Calculated properties

| compound | symmetry | case | theory | remark | theoretical bandgap [eV] | experiment |
|---|---|---|---|---|---|---|
| orthorhombic CsErZnSe3 | Cmcm | - | r2SCAN0 | 4f levels left out | 4.07 | optical gap 2.56 eV (for the face normal to the 10.9 Å axis, at an unstated temperature, by optical absorption, on a single crystal) |
| orthorhombic Bi2ZnB2O7 | Pba2 | - | PBEsol | - | 2.43 | Bi2ZnB2O7 (phase not stated): band gap 3.03 eV |
| rock-salt LuN | - | based on the r2SCAN crystal structure | an optimally tuned hybrid with spin-orbit coupling | - | 0.63 | band gap 1.55 eV (rock-salt) |
| trigonal CaZn2P2 | P-3m1 | - | PBE0 | - | 2.19 | - |
| hexagonal K3SmGa3B12S12I | P6_322 | based on the r2SCAN crystal structure | DD-r2SCANH | 4f levels left out | 4.31 | optical gap 2.35 eV (diffuse reflectance) |
| Ag5SbS4 | Cmc21 | - | rVV10 | - | 0.64 | band gap 1.62 eV (stephanite, powder, diffuse reflectance spectroscopy) |
| B1 SrS | - | r2SCAN+rVV10 optimized structure | an optimally tuned hybrid with spin-orbit coupling | - | 4.31 | band gap 4.3 eV (rock salt, indirect) |
| monoclinic Re4Si7 | Cm | - | PBE0 | - | 0.92 | ReSi1.75 (alloy): band gap 0.16 eV (single crystal, thermal gap from resistivity slope above 300 K, current along a, intrinsic resistivity) |